With PBEsol, we obtain for Sc4In3N7 (R-3m) (R-3m order with 14% unlike pairs) a volume of 11.9 Å³ per atom.
With PBE, we obtain for Li2CdSiTe4 (I-4) a lattice constant a of 6.463 Å, a lattice constant c of 12.15 Å, a density of 4.350 g/cm³ and a mean distance to the nearest neighbour of 2.647 Å.
With HSE06@PBE, we obtain for monoclinic H2 Na1 O2 Rb1 (#6) a calculated smallest direct gap of 4.342 eV.
Calculations on orthorhombic Co2 O8 Ti1 W1 (#38) with PBE (remark: not the ground state) yield a largest spin moment on one atom of 2.657 μB.
With PET-MAD-S 1.6 (machine-learned potential), we obtain for Ca3Zr3In2N2 (P-4m2) (remark: without LO-TO splitting) a highest zone-center phonon frequency of 514 cm⁻¹.
Calculations on monoclinic Ag2 F14 Ni1 V2 (#12) with PBE+U yield a net magnetic moment of 0.21 μB per atom.
Calculations on orthorhombic C3 Si1 (#44) (uniaxial strain ε = +3% along [100]) with GLLB-SC yield a hole mass (harmonic mean over directions) of 0.424 m_e.
Calculations on L12 Pd₃Fe (#221) with EAM (force field) yield a bulk modulus of 197 GPa. In experiments on it, the bulk modulus is 188 GPa (atomically ordered cubic (Cu3Au type), single crystal, high-pressure single-crystal neutron diffraction).
With LDA, we obtain for VO₂(B) (#12) a volume of 10.8 Å³ per atom. When it is measured, the volume is 11.42 Å³/atom (diffraction).
Calculations on rhombohedral Co12 Ta1 Ti3 (#166) with EAM (force field) yield a bulk modulus of 167 GPa.
With PET-MAD-S 1.6 (machine-learned potential), we obtain for tetragonal In1 Na1 Te2 (#140) (remark: without LO-TO splitting) a highest zone-center phonon frequency of 189 cm⁻¹.
Calculations on orthorhombic Si4 Ti1 V1 (#22) (ε_biax = -1% in the (100) plane) with PBEsol yield a volume of 12.9 Å³ per atom.
With PBEsol, we obtain for PbAsO3 (Fm-3m) a formation energy of -1.15 eV per atom.
With PBEsol, we obtain for orthorhombic Hf1 O6 Si1 Ta1 (#44) a calculated band gap of 0.00 eV.
Calculations on orthorhombic C1 Si1 Sn1 Ta1 (#25) (ε_biax = -0.8% in the (001) plane) with PBEsol yield a density of states within about 0.2 eV of the Fermi level of 0.512 states/eV per atom, a mean Fermi velocity of 4.006 10⁵ m/s and a mean in-plane stress, positive in tension of -1.900 GPa.
Calculations on FeCoPdNi (Pmmm) with vdW-DF-cx yield a net magnetic moment of 1.37 μB per atom. When Fe0.25Co0.25Ni0.25Pd0.25 (alloy, Fm-3m) is measured, the saturation moment per atom is 1.478 μB (magnetization isotherm at 50 K).
With PBE, we obtain for Al2PAs (P3m1) (-3% uniaxial strain along [0001]) a volume of 21.8 Å³ per atom.
With PBE, we obtain for Co (Fd-3m) a density of states within about 0.2 eV of the Fermi level of 1.157 states/eV per atom, a spin polarisation near the Fermi level of -74.82 %, a shear modulus (Hill average) of 80.77 GPa, a Young's modulus (Hill average) of 212.0 GPa, a largest spin moment on one atom of 1.811 μB and an energy relative to the hcp structure of 195.6 meV/atom. In the lab, Co (P63/mmc) shows a shear modulus of 77.47 GPa (averaged experimental value referred to 0 K) and an ordered moment of 1.72 μB (for Co, 0 K, neutron diffraction). In the lab, Co (hcp, P63/mmc) shows a Young's modulus of 207 GPa.
With PBE+D3, we obtain for trigonal Ga3 In1 Se2 Te2 (#156) (remark: doubtful: the gap is so narrow that the bands may be crossed or inverted) a calculated smallest direct gap of 0.155 eV.
With PBE, we obtain for a 2D sheet of Mo1 S2 (under an in-plane biaxial strain of -1.2%) an ionization potential of 5.87 eV.
With PBE, we obtain for a 2D sheet of Ge1 In1 Sb1 Te4 (remark: doubtful) an ionization potential of 5.26 eV.
With PBE, we obtain for trigonal N2 Si1 Zn1 (#156) (ε_biax = +2.25% in the (0001) plane) (remark: without LO-TO splitting) a highest zone-center phonon frequency of 961 cm⁻¹.
With PBE, we obtain for trirutile NiTa₂O₆ (ferromagnetic configuration) a net magnetic moment of 0.22 μB per atom.
With PBEsol, we obtain for h-ScN (#194) a volume of 13.2 Å³ per atom. Measurements on ScN (Fm-3m) find a volume of 11.46 Å³/atom (diffraction).